[r²SCAN+rVV10] MnNi2(101) slab [I4_1/amd, No. 141], 10.4-Å-thick slab (remark: doubtful): spin polarisation near the Fermi level = -56.05 %
[r²SCAN+D3(BJ)-ATM] vacancy-ordered double perovskite Rb2PdBr6(110) slab [Fm-3m, No. 225], 10.9-Å-thick slab: EA = 5.90 eV
[r²SCAN] La2NiPtO6 [P2_1/c, No. 14]: lattice constant a = 5.563 Å, b-axis length = 5.662 Å, cell parameter along the c axis = 9.646 Å, crystallographic density D_x = 8.381 g/cm3, avg. NN distance r_NN = 2.106 Å, β (conventional cell) = 125.1 degrees [expt.: a = 5.574, b = 5.63 Å (X-ray powder Rietveld, on the paper's own axes)]
[GGA-PBEsol] HfZrSe3Te [C2/m, No. 12], neutral Se vacancy (VSe) (next to 2 Hf and 1 Zr), supercell size: 36 atoms (remark: doubtful): total magnetization of the cell = 0.000 μB
[GGA-PBEsol] Ga2AlBN4 [P-42m, No. 111], Ge-on-B substitution (GeB), 1 of 4 replaced: substitution energy = 2.53 eV
[r²SCAN] AgCuCdSiTe4 [I-4], Ga substituting for Si, 1 in 5: lattice constant a = 6.264 Å, cell parameter along the c axis = 12.13 Å, mean dopant-site bond length (CN = 4) = 2.631 Å, lattice volume change on a per-atom basis = 0.220 %
[SevenNet-0 (machine-learned potential)] KLiTiCrSe4 [P2/m, No. 10]: cell volume per atom = 21.6 Å³/atom
[HSE] NaAlSe2 [I-42d, No. 122]: lattice constant a = 6.574 Å, cell parameter along the c axis = 9.792 Å
[LDA] Na3Sr2CaSb2Bi [Amm2, No. 38], neutral Sr on the Ca site (SrCa), 36-atom cell, μ_i = μ_i(pure element) (remark: doubtful: it includes the strain energy of another functional's geometry): formation energy E_f = -0.34 eV
[HSE] chalcopyrite CdGeAs2 [I-42d], Ru substituting for Cd, 1 in 10: substitution energy = 1.73 eV
[r²SCAN] RhCo2Ni [I4/mmm], (100) surface, 5.4 Å film: calculated band gap = 0.00 eV
[ωB97X] B2 KF, S-on-F substitution (SF), 1 of 16 replaced (remark: doubtful): calculated maximum gap around the Fermi energy = 5.565 eV [expt.: undoped KF (Fm-3m): band gap = 10.8 eV]
[GGA-PBEsol] Ti2PBi [P6_3/mmc, No. 194]: cell volume per atom = 18.3 Å³/atom
[r²SCAN+D4] Ga2Al2P3As [P3m1, No. 156]: cell volume per atom = 20.8 Å³/atom
[optB88-vdW] BiSb5Te9 [P3m1], neutral Bi-on-Sb antisite (site 1 of 5), 45-atom cell, from the pure elements (remark: doubtful: it includes the strain energy of another functional's geometry): formation energy E_f = -0.21 eV
[r²SCAN] Co2PtNi2(10-11) slab [R-3m, No. 166], 8.9-Å-thick slab: density of states within about 0.2 eV of the Fermi energy = 0.917 states/eV per atom, spin polarisation near the Fermi level = -65.13 %, maximum site-projected spin moment = 2.168 μB
[SevenNet-l3i5 (machine-learned potential)] BaRh4O8 [R-3m], S substituting for O (site 1 of 2), 1 in 16: substitution energy = 1.48 eV
[PBEsol+SOC] MnRuCoSn [F-43m, No. 216]: density of states within about 0.2 eV of the Fermi energy = 0.751 states/eV per atom, maximum site-projected spin moment = 3.110 μB, magnitude of the largest atomic orbital magnetic moment = 0.036 μB
[HSE] V12Al3Sn [Fm-3]: E_f = -0.17 eV per atom
[PET-OMat-S (machine-learned potential)] PdCu2Sn2 [P-6m2, No. 187]: cell volume per atom = 18.6 Å³/atom
[r²SCAN] Ag2GeTe3 [Cmc21], (010) surface, 11.4 Å film: specific surface energy = 0.19 J/m2
[r²SCAN+rVV10] Fe3Ge [Fm-3m, No. 225]: density of states within about 0.4 eV of the Fermi energy = 0.773 states/eV per atom, spin polarisation near the Fermi level = -49.21 %, maximum site-projected spin moment = 2.684 μB [expt.: Fe3Ge (Pm-3m): ordered moment = 2.2 μB (for Fe, magnetization and Mossbauer spectroscopy)]
[r²SCAN] Ru7Ni3 [P-6m2, No. 187]: density of states within about 0.4 eV of the Fermi energy = 1.026 states/eV per atom, spin polarisation near the Fermi level = -28.48 %, maximum site-projected spin moment = 0.811 μB
[LDA] SnHgS2 [P-3m1, No. 164] (remark: doubtful: the gap is so narrow that the bands may be inverted): electron band mass = 0.30 m_0
[r²SCAN] Pd13Ag3 [Amm2, No. 38]: lattice constant a = 7.853 Å, b-axis length = 7.933 Å, cell parameter along the c axis = 7.868 Å
[PET-OMat-S (machine-learned potential)] Ba2Sr2Ga12AlIn3 [I4mm]: E_f = -0.38 eV per atom
[GGA-PBEsol] Ta3Ti2V2C7 [R-3m], F substituting for C (next to 6 Ta), 14.3% F: density of states within about 0.4 eV of the Fermi energy = 0.423 states/eV per atom
[GGA-PBEsol] ZrNbO4(110) slab [I4_1md, No. 109], 7.2-Å-thick slab: specific surface energy = 1.05 J/m2
[rev-vdW-DF2] Ir3RhAl4 [I4/mmm, No. 139], Zn-on-Al substitution (ZnAl), 1 of 16 replaced (remark: doubtful: it includes the strain energy of another functional's geometry): substitution energy = 0.91 eV
[HSE] LaCoNiGa5 [Imm2, No. 44]: density of states within about 0.4 eV of the Fermi energy = 0.302 states/eV per atom
[TM] ScHf2Si2(100) slab [P4/mbm, No. 127], 14.0-Å-thick slab: calculated band gap = 0.00 eV
[r²SCAN] VCo3Ga2(110) slab [P4/mmm, No. 123], 5.7-Å-thick slab (remark: doubtful): calculated band gap = 0.00 eV